DFT results

When Cs<sub>2</sub>CuVTe<sub>4</sub> (space group Pca2<sub>1</sub>, orthorhombic) is calculated with DFT-r2SCAN, the volume is 39.8 Å³ per atom. Experiment gives NaS2 (I-42d) a volume of 22.62 Å³/atom (diffraction). When NaS<sub>2</sub> (space group I-42d, tetragonal) is calculated with r²SCAN+rVV10, the volume is 21.9 Å³ per atom. When AgBiO<sub>2</sub> (space group Pca2<sub>1</sub>, orthorhombic) is calculated with HSE06+D3, the volume is 15.8 Å³ per atom. Experiment gives MgAgSb (I-4c2) a volume of 22.27 Å³/atom (diffraction). We ran DFT-r2SCAN on MgAgSb (space group P-43m) and found that its volume is 22.4 Å³ per atom. We ran r²SCAN+U on ZnMoO<sub>2</sub> (space group P4<sub>2</sub>/mmc, tetragonal) and found that its volume is 13.1 Å³ per atom. We ran DFT-r2SCAN on W<sub>2</sub>Tc<sub>3</sub>Al (space group P4/mmm, tetragonal) and found that its volume is 14.8 Å³ per atom. When LaScNb<sub>6</sub>O<sub>12</sub> (space group P-31m, trigonal) is calculated with r²SCANh, the volume is 12.7 Å³ per atom. When Fe<sub>2</sub>PdF<sub>6</sub> (space group P4<sub>2</sub>/mnm, tetragonal) is calculated with r²SCAN+U, the volume is 12.8 Å³ per atom. We ran DFT-r2SCAN on ZnNi(BO3)2 (space group R-3) and found that its volume is 8.5 Å³ per atom. When Sn<sub>3</sub>AsTe<sub>2</sub> (space group P-3m1, trigonal) is calculated with r²SCAN+rVV10, the volume is 28.6 Å³ per atom. We ran HSE06+D3 on Bi3InS6 (space group R3m) and found that its volume is 23.8 Å³ per atom. When K<sub>8</sub>Al<sub>2</sub>O<sub>7</sub> (space group Pa-3, cubic) is calculated with DFT-r2SCAN, the volume is 17.6 Å³ per atom. When SiS2 (I-42d) is measured, the volume is 21.34 Å³/atom (diffraction). We ran rev-vdW-DF2 on SiS<sub>2</sub> (space group R3m, rhombohedral) and found that its volume is 17.8 Å³ per atom. We ran DFT-r2SCAN on Ca2Pd2Sn (space group C2/c) and found that its volume is 22.8 Å³ per atom. We ran DFT-r2SCAN on Gd<sub>3</sub>ScO<sub>6</sub> (space group P2<sub>1</sub>/c, monoclinic) and found that its volume is 13.7 Å³ per atom. When BaSr<sub>2</sub>SnS<sub>4</sub> (space group Cm, monoclinic) is calculated with r²SCAN+rVV10, the volume is 28.6 Å³ per atom.